First-principles data

1. 14H-SiC (P3m1), +1.5% biaxial strain in the (10-10) plane, other dimensions held: PBE0@PBE calculated bandgap energy 3.24 eV [experiment: unstrained SiC (hexagonal, c = 1.5117 nm, P63mc): band gap = 2.86 eV (300 K)]
2. CdHg4ZnSe6 (Cm): DFT (r2SCAN) V/N 28.2 Å³/atom
3. Rb2KVO8 (I-42m): DFT-PBEsol formation enthalpy -1.39 eV per atom
4. rock-salt AgBr: DFT (r2SCAN) bulk modulus K 46 GPa [experiment: bulk modulus = 40.5 GPa (rock salt, single crystal, 300 K, adiabatic, from single-crystal elastic constants, ultrasonic pulse)]
5. Cl5Re2Se4 (P1, #1): rev-vdW-DF2 magnetization M 0.09 μB per atom
6. ordered W0.5Mo0.5O3 (Cmm2, #35): DFT-PBE (remark: doubtful) me* 0.44 m_e
7. Sb2Te3 (R-3m, #166): PBE+D3(BJ) (remark: without LO-TO splitting) highest optical phonon frequency at Γ 169 cm⁻¹ [experiment: highest zone-centre phonon = 165 cm⁻¹ (rhombohedral, Raman spectroscopy)]
8. GeMgO4Sn2, free-standing 2D crystal, +1.6% uniaxial strain along the shortest lattice vector, other dimensions fixed: r2SCAN+rVV10 me* 1.55 m_e
9. Hf2N3Ru (I4/mmm, #139): TPSS calculated bandgap energy 0.00 eV
10. HfNZr (Cmmm, #65), uniaxial strain ∥ [010]: -2%: DFT-PBEsol lowest optical phonon frequency at Γ (imaginary shown as negative) 34.52 cm⁻¹
11. Cd2MgO4Zn (P3m1, #156): SCAN (remark: doubtful: it includes the strain energy of another functional's geometry) formation enthalpy -1.69 eV per atom
12. S2Sn, free-standing 2D crystal, +1% equibiaxial in-plane strain: PBE+D3 valence band maximum below the vacuum level 6.88 eV
13. ordered Al0.25Ga0.75P (P-43m, #215), (001) in-plane biaxial strain of +1.5%: PBE+D3(BJ) elastic strain energy 3.655 meV/atom, mean in-plane normal stress in the tension-positive convention 1.907 GPa
14. O4Rb4Sn (P-1, #2), uniaxial strain ∥ [100]: +2%: DFT-PBE me* 0.40 m_e
15. Co2Fe3Ni (P-3m1, #164): DFT-PBEsol V/N 11.1 Å³/atom
16. simple cubic Sb: DFT-PBE unit-cell parameter a 3.110 Å, volumetric mass density 6.719 g/cc, average nearest-neighbor distance 3.110 Å [experiment: a = 3.16 Å (diffraction); Sb (grey, R-3m): density = 6.68 g/cm³ (293 K)]